First-principles data

r2SCAN+D3(BJ)-ATM run on monoclinic CaO8P2Si (C2/m) finished: ΔH_f = -2.82 eV per atom
LDA run on Ga4AlP2N2Sb (Imm2) finished: density of states within about 0.4 eV of the Fermi energy = 0.089 states/eV per atom
rVV10 run on tetragonal Hf3Se2 (I4/mmm) finished: elastic tensor component C33 = 55.10 GPa, elastic tensor component C44 = 28.75 GPa, VRH Poisson's ratio = 0.217
SevenNet-l3i5 (machine-learned potential) run on rhombohedral CoRuSi3V (R3m) finished: V/N = 14.0 Å^3/atom
r2SCAN+D3(BJ) run on tetragonal AgAlGeS4 (I-4) finished: average ε_∞ = 5.626, directionally averaged long-wavelength refractive index = 2.372, optical anisotropy Δn (n_e − n_o) = -0.051
PBE0 run on tetragonal Ag2GaLuSe4 (I-4) finished: bulk modulus = 50 GPa
MACE-MPA-0+D3(BJ) (machine-learned potential) run on trigonal O6PbSrTe (P312), under +4.5% shear between [0001] and [11-20] finished: E(ε) − E(0) = 3.101 meV atom⁻¹, shear component of the stress tensor = 1.374 GPa
SevenNet-0 (machine-learned potential) run on rhombohedral AsLu2Te (R3m) (remark: without LO-TO splitting) finished: highest phonon wavenumber at q = 0 (without LO–TO splitting) = 173 1/cm
PBEsol run on MgCdS2 (R-3m) finished: ΔH_f = -0.78 eV per atom
HSE06 run on cesium sodium iron chloride double perovskite (Fm-3m), under +2.25% shear between [001] and [110] finished: calculated band gap = 3.11 eV [lab value: unstrained Cs2NaFeCl6 (cubic ordered double perovskite, Fm-3m): band gap 2.48 eV (single crystal, 90 K, optical absorption)]
MACE-MPA-0 (machine-learned potential) run on cubic Cs2H6KRu (Fm-3m) finished: V/N = 17.0 Å^3/atom
LDA run on monoclinic Ag2S3SeSnZn (Cm) finished: ΔH_f = -0.41 eV per atom
BEEF-vdW run on trigonal Mo4NbTa (P3m1) finished: V/N = 16.6 Å^3/atom
SCAN+rVV10 run on alpha-As2Te3 (C2/m), -1% biaxial strain in the (001) plane finished: E(ε) − E(0) = 1.154 meV atom⁻¹, average in-plane stress (tensile positive) = -0.621 GPa
r2SCAN run on beta-yttrium trialuminide finished: lattice parameter along the a axis = 6.205 Å, cell parameter along the c axis = 20.95 Å, crystal density = 3.633 g cm⁻³, avg. NN distance r_NN = 2.821 Å [lab value: a = 6.204, c = 21.184 Å (BaPb3 type, single crystal, X-ray diffraction); YAl3 (phase not stated): density 3.613 g/cm³ (X-ray density)]
HSE06 run on K2NaBi (P63/mmc) finished: calculated minimum vertical band gap = 0.380 eV
vdW-DF-C09 run on tetragonal BrClO2Sr2Zn (I4mm) finished: V/N = 18.5 Å^3/atom
DD-r2SCANH run on tetragonal Ag2KO4V (I-42m), at 2.5 gigapascals finished: calculated minimum vertical band gap = 3.096 eV
LDA run on monoclinic AsAu2Ga2P2Sb (P2) finished: ΔH_f = -0.05 eV per atom
PBEsol run on monoclinic N3NbTaV (Cm) finished: density of states within about 0.2 eV of the Fermi energy = 0.134 states/eV per atom, isotropic shear modulus μ (Hill approximation) = 237.6 GPa, Young's modulus (Voigt–Reuss–Hill average) = 580.1 GPa, VRH Poisson's ratio = 0.221, longitudinal sound speed in the polycrystalline material = 8.065 km s⁻¹, transverse wave speed c_T in a polycrystalline solid = 4.826 km s⁻¹
PBEsol run on Cd3SnSe4 (Pm-3m) finished: calculated band gap = 0.00 eV
N12 run on MgCd2O3 (P-3m1), +1.5% biaxial strain in the (0001) plane, other dimensions held finished: E(ε) − E(0) = 4.588 meV atom⁻¹, average in-plane stress (tensile positive) = 4.504 GPa
GFN1-xTB (tight binding) run on 8H-silicon carbide, +3% strain along [1-100], no Poisson relaxation finished: E(ε) − E(0) = 12.17 meV atom⁻¹, uniaxial stress (tension positive) = 11.29 GPa
OFR2 run on monoclinic OsRuSb4 (P2/m) finished: V/N = 21.3 Å^3/atom